{"formula": "Au₃Ba", "sg": "R3̄m, no. 166", "xc": "GGA-PBEsol", "volume [Å³/atom]": 25.4}
{"formula": "TiNb3Ru", "sg": "R3m", "xc": "HSE", "volume [Å³/atom]": 16.4}
{"formula": "RuTiTe", "sg": "F4̄3m, no. 216", "xc": "BLYP", "volume [Å³/atom]": 20.3}
{"formula": "Ga₂Mg₆Sr", "sg": "P4/mmm, no. 123", "xc": "PBEsol+D3(BJ)", "volume [Å³/atom]": 22.1}
{"formula": "AsSeCl", "sg": "C2/m, no. 12", "case": "at 2 GPa", "xc": "PET-MAD-S 1.6+D3(BJ) (machine-learned potential)", "volume [Å³/atom]": 22.9}
{"formula": "Hf2TaAlC4", "sg": "Pmmm", "xc": "r²SCAN", "volume [Å³/atom]": 11.5}
{"formula": "MgTe", "sg": "Fm3̄m, no. 225", "xc": "PET-OMat-S (machine-learned potential)", "volume [Å³/atom]": 26.6, "expt.": "MgTe (P63mc): volume = 33.00 Å³/atom (diffraction)"}
{"formula": "InAl₃GaBAs₆", "sg": "Cm, no. 8", "xc": "HSE", "volume [Å³/atom]": 22.1}
{"formula": "K2ThCu2S4", "sg": "C2/m", "case": "at 6 GPa", "xc": "PET-OMat-S+D3(BJ) (machine-learned potential)", "volume [Å³/atom]": 20.0}
{"formula": "Zr2MnFeRu4", "sg": "I4/mmm", "xc": "HSE", "volume [Å³/atom]": 15.3}
{"formula": "TaRb₃O₈", "sg": "I4̄2m, no. 121", "xc": "GGA-PBEsol", "volume [Å³/atom]": 16.5, "expt.": "volume = 16.76 Å³/atom (diffraction)"}
{"formula": "Zn₃Se₂Te", "sg": "Imm2, no. 44", "xc": "Stillinger-Weber (force field)", "volume [Å³/atom]": 24.7}
{"formula": "ordered InP₀.₅Sb₀.₅", "sg": "Pmc2₁, no. 26", "xc": "r²SCAN", "volume [Å³/atom]": 30.2}
{"formula": "ScCo2Hf", "sg": "Fm-3m", "xc": "PET-OMat-S (machine-learned potential)", "volume [Å³/atom]": 15.5}
{"formula": "Au₃Cd₂Si", "sg": "R3̄m, no. 166", "xc": "GGA-PBEsol", "volume [Å³/atom]": 18.0}
{"formula": "RuMo₂TiN₄", "sg": "P3̄m1, no. 164", "xc": "r²SCAN+SOC", "volume [Å³/atom]": 9.9}